Simulation summary

According to PET-MAD-S 1.6 (machine-learned potential), lithium metaniobate (P2_1/c) (+1.5% axial strain in the [010] direction) has a volume of 12.0 Å³ per atom. Experimentally, unstrained LiNbO3 (R3c) has a volume of 10.62 Å³/atom (300 K, diffraction).
At the DFT-LDA level, Ag2Cu3Se4 (P-43m) (+0.8% biaxial strain in the (001) plane) shows a volume of 21.1 Å³ per atom.
At the optB88-vdW level, YGaN2 (R-3m) shows a volume of 12.1 Å³ per atom.
According to PET-OMat-S (machine-learned potential), InGa3P4 (R3m) (-1.2% uniaxial strain along [1-100]) has a volume of 22.1 Å³ per atom.
At the DFT (PBEsol) level, PbWO5 (Pmn2_1) (under 6 GPa) shows a volume of 14.5 Å³ per atom.
At the DFT (PBE) level, Sc4InN5 (C2/m) (-0.8% biaxial strain in the (001) plane) shows a volume of 11.7 Å³ per atom.
According to PET-MAD-S 1.6 (machine-learned potential), rubidium hexafluorogermanate (P-3m1) has a volume of 15.5 Å³ per atom. Experimentally, it has a volume of 15.61 Å³/atom (diffraction).
According to DFT (PBE), NaLaZr2O6 (Pmma) (under biaxial strain of +3.6% in the (010) plane) has a volume of 14.4 Å³ per atom.
At the PBE+U level, Zn2Cr2MnO8 (P2_1/c) shows a volume of 14.2 Å³ per atom.
According to DFT-LDA, WNi (P4/mmm) (under biaxial strain of +0.8% in the (001) plane) has a volume of 12.7 Å³ per atom.
According to DFT (PBE), WMoCo6 (P4/mmm) has a volume of 11.6 Å³ per atom.
At the PBE+D3(BJ) level, TiVI6 (P-31m) (+1% axial strain in the [0001] direction) shows a volume of 34.2 Å³ per atom.
According to DFT (PBE), CsP4F13 (I-4) (-0.75% axial strain in the [001] direction) has a volume of 18.9 Å³ per atom.
At the PET-OMat-S (machine-learned potential) level, Ti3N2O3 (Cmc2_1) shows a volume of 11.7 Å³ per atom.
According to DFT (PBEsol), Ge2N2O (Cmc21) has a volume of 13.9 Å³ per atom. Measurements on Ge2N2O (Cmc21) find a volume of 13.68 Å³/atom (diffraction).
At the DFT (PBE) level, GeSi7 (Cmm2) (under 4.5 GPa) shows a volume of 21.0 Å³ per atom.
At the PET-MAD-S 1.6 (machine-learned potential) level, Mo6C5 (C2/m) shows a volume of 11.4 Å³ per atom.
At the MACE-MPA-0 (machine-learned potential) level, ZrFe6Ge6 (P6/mmm) (-2.4% biaxial strain in the (11-20) plane) shows a volume of 13.4 Å³ per atom. Experimentally, unstrained ZrFe6Ge6 (P6/mmm) has a volume of 13.59 Å³/atom (diffraction).
According to rigid-ion Morse (force field), ScZnAlO4 (R3m) (under biaxial strain of -2% in the (0001) plane) has a volume of 10.4 Å³ per atom.
At the PET-OMat-S (machine-learned potential) level, rock salt tin(II) selenide (Fm-3m) (under biaxial strain of -2.4% in the (110) plane) shows a volume of 27.0 Å³ per atom. As measured, unstrained SnSe (Fm-3m) has a volume of 27.27 Å³/atom (diffraction).
According to AM05, Ba2ZrTiO6 (Fm-3m) (-1.5% axial strain in the [110] direction) has a volume of 13.5 Å³ per atom.
At the DFT (PBEsol) level, Cs2HgCl4 (P21) shows a volume of 35.8 Å³ per atom. In the lab, Cs2HgCl4 (Pnma) shows a volume of 35.14 Å³/atom (diffraction).
At the rev-vdW-DF2 level, WCr3O12 (Pm) (+2.4% biaxial strain in the (001) plane) shows a volume of 12.2 Å³ per atom.
According to PBE+D3, rock salt strontium monoxide (Fm-3m) (under 5 GPa) (remark: doubtful) has a volume of 16.3 Å³ per atom. Experimentally, SrO (Fm-3m) at ambient pressure has a volume of 14.99 Å³/atom (diffraction).